Calculated properties

Q: What does r2SCAN meta-GGA give for Ti9ZrGe6 (Amm2)?
A: The volume is 16.4 Å³/atom.

Q: What does DFT-LDA give for Nb3ZrHf2N6 (P3m1) ((0001) plane strained biaxially by +1%)?
A: The volume is 10.9 Å³/atom.

Task: estimate the r2SCAN meta-GGA result for chalcopyrite copper indium diselenide (I-42d) ((001) plane strained biaxially by -0.75%).
Answer: volume 24.4 Å³/atom
Measurements on unstrained CuInSe2 (I-42d) find a volume of 24.24 Å³/atom (diffraction).

Q: What does DFT (PBEsol) give for Al2VTaSc2As2 (Pm) (P = 6 GPa)?
A: The volume is 15.9 Å³/atom.

Q: What does MACE-MPA-0 (machine-learned potential) give for Al8CuPtIr2 (C222)?
A: The volume is 15.7 Å³/atom.

Q: What does rev-vdW-DF2 give for MoWS4 (P-6m2)?
A: The volume is 17.9 Å³/atom.

Q: What does CHGNet 0.3.0 (machine-learned potential) give for Pb2ZrTiO6 (P4mm) (-1.2% biaxial strain in the (100) plane)?
A: The volume is 14.4 Å³/atom.

Task: estimate the DFT (PBE) result for Ag3LiO2 (Ibam) ((001) plane strained biaxially by +2%).
Answer: volume 14.9 Å³/atom
Experiment gives unstrained Ag3LiO2 (Ibam) a volume of 14.10 Å³/atom (diffraction).

Task: estimate the PET-MAD-S 1.6 (machine-learned potential) result for CoAg4Al7 (P2/m) (at 4 GPa).
Answer: volume 15.8 Å³/atom

Q: What does DFT (PBEsol) give for WSnO5 (I4mm)?
A: The volume is 18.7 Å³/atom.

Task: estimate the RPBE result for GaInPAs (P3m1).
Answer: volume 25.9 Å³/atom

Q: What does DFT (PBE) give for PtBi2 (P31m) (-1% biaxial strain in the (0001) plane)?
A: The volume is 26.9 Å³/atom.
Experiment gives unstrained PtBi2 (Pa-3) a volume of 25.08 Å³/atom (diffraction).

Task: estimate the DFT-LDA result for BiLi2SbS4 (Pmma) (P = 0.5 GPa).
Answer: volume 20.1 Å³/atom

Task: estimate the MACE-MPA-0 (machine-learned potential) result for PbAl2TiO6 (P4/mmm).
Answer: volume 10.4 Å³/atom

Task: estimate the PET-OMAD-S (machine-learned potential) result for B6P5As (Cm).
Answer: volume 11.9 Å³/atom

Task: estimate the DFT (PBE) result for SnCa (Cmcm).
Answer: volume 30.7 Å³/atom

Q: What does DFT (PBEsol) give for Li2GeMoO6 (R-3) (P = 2 GPa)?
A: The volume is 9.4 Å³/atom.

Task: estimate the DFT (PBEsol) result for In4B4As3Sb5 (Pmm2).
Answer: volume 23.4 Å³/atom

Task: estimate the PBEsol+D3 result for wurtzite zinc selenide (P63mc).
Answer: volume 22.3 Å³/atom
When it is measured, the volume is 22.39 Å³/atom (diffraction).

Task: estimate the MS2 result for W5Ta3 (Pmmm).
Answer: volume 16.1 Å³/atom

Task: estimate the optB88-vdW result for AuCuSn8 (C222) (+2% uniaxial strain along [100]).
Answer: volume 27.3 Å³/atom

Task: estimate the DFT (PBE) result for niobium iron antimonide half-Heusler.
Answer: volume 17.6 Å³/atom

Task: estimate the r2SCAN meta-GGA result for In8N7Sb (Cm) (remark: doubtful: the k-mesh, or the interpolation on it, may be too coarse).
Answer: volume 17.4 Å³/atom

Q: What does DFT (PBE) give for cubic lanthanum ferrite (Pm-3m) (P = 7.5 GPa) (remark: doubtful: the k-mesh, or the interpolation on it, may be too coarse)?
A: The volume is 11.1 Å³/atom.
In the lab, LaFeO3 (Pnma) at ambient pressure shows a volume of 12.10 Å³/atom (50 K, diffraction).